First-principles data

When Mo$_5$N$_8$W$_3$ [P$\bar{6}$m2, no. 187] (5 GPa) is calculated with r²SCAN, the change in volume is -1.279 %.

When Cu2GaInO4 [P-3m1] is calculated with PBEsol, the formation energy is -1.25 eV per atom.

As measured, Mo0.25W0.75S2 (alloy, P63/mmc) has a band gap of 2.27 eV (1 layer, 300 K, scanning tunnelling spectroscopy). We ran GFN1-xTB (tight binding) on W3MoS8 [P-6m2] (+2.4% biaxial strain in the (0001) plane) and found that its calculated band gap is 0.36 eV.

In experiments on Na2O (Fm-3m) at ambient pressure, the density is 2.395 g/cm³. We ran LDA on Na2O [Pn-3m] (at 2 GPa) and found that its lattice constant a is 4.815 Å, its density is 1.844 g/cm³, its mean distance to the nearest neighbour is 2.085 Å and its mean distance from the Na site to its 2 nearest neighbours is 2.085 Å.

We ran SevenNet-l3i5 (machine-learned potential) on Hf$_2$O$_8$VW [Cmmm, no. 65] and found that its volume is 12.1 Å³ per atom.

We ran r2SCAN+D3(BJ) on BaCaZr2O6 [Cmmm] and found that its formation energy is -3.56 eV per atom.

When NNb$_2$Si [P4/mmm, no. 123] is calculated with r²SCAN, the formation energy is -0.24 eV per atom.

In experiments on Te (P3121), the volume is 33.99 Å³/atom (diffraction). We ran LDA on Te-I and found that its volume is 31.4 Å³ per atom.

When GeI$_3$Tl [R3m, no. 160] is calculated with PBEsol, the volume is 39.5 Å³ per atom.

When AsCr$_2$Cu$_2$P [P4mm, no. 99] is calculated with r²SCAN, the density of states within about 0.2 eV of the Fermi level is 0.295 states/eV per atom, the spin polarisation near the Fermi level is -3.40 % and the largest spin moment on one atom is 3.118 μB.

When AuAgTe4 [P2/c] is calculated with PBEsol, the lowest optical phonon at the zone centre (negative if imaginary) is 47.49 cm⁻¹.

When BiNiO$_3$ [R3c, no. 161] (+1% equibiaxial strain in (0001)) is calculated with PBEsol, the energy relative to the unstrained cell is 1.810 meV/atom and the mean in-plane stress, positive in tension is 2.817 GPa.

When a sheet of Zn2PBr (+1.5% uniaxial strain along a shortest lattice vector) is calculated with revPBE+SOC, the calculated band gap is 0.33 eV.

We ran PBE on W2CrO9 [P4/mmm] and found that its magnetic moment is 0.00 μB per atom.

When MnO$_5$SiTl$_2$ [P4/nmm, no. 129] is calculated with PBE+U, the lattice constant a is 6.933 Å and the lattice constant c is 5.464 Å.

Experiment gives Au3Cu (Pm-3m) a volume of 15.58 Å³/atom (diffraction). When L12 Au$_3$Cu is calculated with SevenNet-l3i5 (machine-learned potential), the volume is 16.7 Å³ per atom.

When a sheet of Bi$_2$GeS$_2$Te$_2$ is calculated with PBEsol, the lattice constant a is 4.100 Å, the mean distance to the nearest neighbour is 2.849 Å, the height between the outermost atoms is 10.44 Å, the shortest distance from Ge to its first shell of neighbours is 2.777 Å and the longest distance from Ge to its first shell of neighbours is 2.777 Å.

We ran r²SCAN on AlHf$_2$NaO$_6$ [P4/mmm, no. 123] and found that its formation energy is -2.66 eV per atom.

We ran PBE on Ge$_3$Si [P$\bar{4}$m2, no. 115] and found that its volume is 23.0 Å³ per atom.

When a sheet of Mo$_2$S$_3$Se (in-plane strain: +0.8%, biaxial) is calculated with PET-OMat-S+D3(BJ) (machine-learned potential), the energy relative to the unstrained cell is 1.685 meV/atom and the mean in-plane stress, positive in tension is 1.157 N/m.

When AlGa$_2$O$_6$Sc [Cm, no. 8] is calculated with r²SCAN, the calculated smallest direct gap is 4.269 eV.

When MoSeTe [P$\bar{3}$m1, no. 164] is calculated with PBE+rVV10L, the volume is 23.1 Å³ per atom.

When InGaS2 [P63mc] is calculated with PBE+D3(BJ), the density is 4.337 g/cm³, the mean distance to the nearest neighbour is 2.441 Å, the lattice constant a is 3.721 Å, the lattice constant c is 15.88 Å and the mean distance from the S site to its 3 nearest neighbours is 2.441 Å.

We ran LDA on S$_3$SeW$_2$ [P3m1, no. 156] and found that its volume is 17.5 Å³ per atom.

When CdZnSSe [P3m1] (-2.25% biaxial strain in the (0001) plane) is calculated with PBEsol, the volume is 23.2 Å³ per atom.

We ran PBE on a sheet of Bi$_2$Se$_3$ and found that its mean distance to the nearest neighbour is 2.924 Å, its height between the outermost atoms is 7.039 Å, its lattice constant a is 4.185 Å and its mean distance from the Se site to its first shell of neighbours is 2.993 Å.

We ran LDA on InTe [R3m, no. 160] and found that its lowest optical phonon at the zone centre (negative if imaginary) is 33.94 cm⁻¹.

We ran PBE+D3(BJ) on Mo$_2$S$_3$Se$_5$W$_2$ [P3m1, no. 156] (4 GPa) and found that its calculated band gap is 0.39 eV.

When ZrSiN2O [Cc] (on the lattice of GeSiN2O) is calculated with PBEsol, the hole mass (harmonic mean over directions) is 1.159 m_e.

When Al$_{13}$Mn$_6$Pd$_7$ [R$\bar{3}$, no. 148] is calculated with PBE, the lattice constant a is 15.62 Å and the lattice constant c is 5.306 Å.

Measurements on Ge (Fd-3m) at ambient pressure find a volume of 22.64 Å³/atom (298 K, diffraction). When diamond-cubic Ge (8 GPa) is calculated with Tersoff (force field), the volume is 20.7 Å³ per atom.

When CGaIn$_2$W$_2$ [Amm2, no. 38] is calculated with PBE, the density of states within about 0.2 eV of the Fermi level is 0.503 states/eV per atom.